Calculated properties

According to r²SCAN+rVV10, V6GeSi (space group Pm-3) (+2.4% uniaxial strain along [001]) has a calculated VBM–CBM gap of 0.00 eV. At the rev-vdW-DF2 level, HfZr2S3Se3 (space group P3m1, #156) (under uniaxial strain of -3% in the [11-20] direction) (remark: doubtful: the gap is so narrow that the bands may be crossed or inverted) shows a calculated VBM–CBM gap of 0.11 eV. At the GW (G0W0 from PBE) level, ZrRuN2 (zirconium ruthenium nitride) (space group R-3m, #166) (sheared by +3.6% between the [0001] and [1-100] axes) shows a calculated VBM–CBM gap of 0.82 eV. At the PBE+D3(BJ) level, Hg2PI (space group R3m, #160) shows a calculated VBM–CBM gap of 0.00 eV. According to HSE06, BiSb2Te3 (space group P3m1, #156) (remark: doubtful: the gap is so narrow that the bands may be crossed or inverted) has a calculated VBM–CBM gap of 0.12 eV. According to GW (G0W0 from PBE), Li2TaSbO6 (space group R3, #146) has a calculated VBM–CBM gap of 4.68 eV. According to HSE06, LiScCoH5 (lithium scandium cobalt hydride) (space group P4/nmm, #129) ((001) biaxial strain, ε = -3%) (remark: doubtful: the step to a band edge, which was taken from another method's bands, may not hold here) has a calculated VBM–CBM gap of 1.41 eV. At the GW (G0W0 from PBE) level, wurtzite cadmium monosulfide shows a calculated VBM–CBM gap of 2.20 eV. As measured, CdS (P63mc) has a band gap of 2.42 eV. According to LDA (VWN), γ-MgH2 (space group Pbcn) (started as Pca21) has a calculated VBM–CBM gap of 3.28 eV. At the PBE level, a sheet of ZrSnN2Cl2 shows a calculated VBM–CBM gap of 1.42 eV. According to TPSS, HfRu2IrO8 (hafnium ruthenium iridium oxide) (space group C2/m, #12) has a calculated VBM–CBM gap of 0.00 eV. According to HSE06@PBE, W2Mo2STe7 (space group Pm, #6) (+2% strain along the [100] axis, no transverse cell relaxation) has a calculated VBM–CBM gap of 1.05 eV.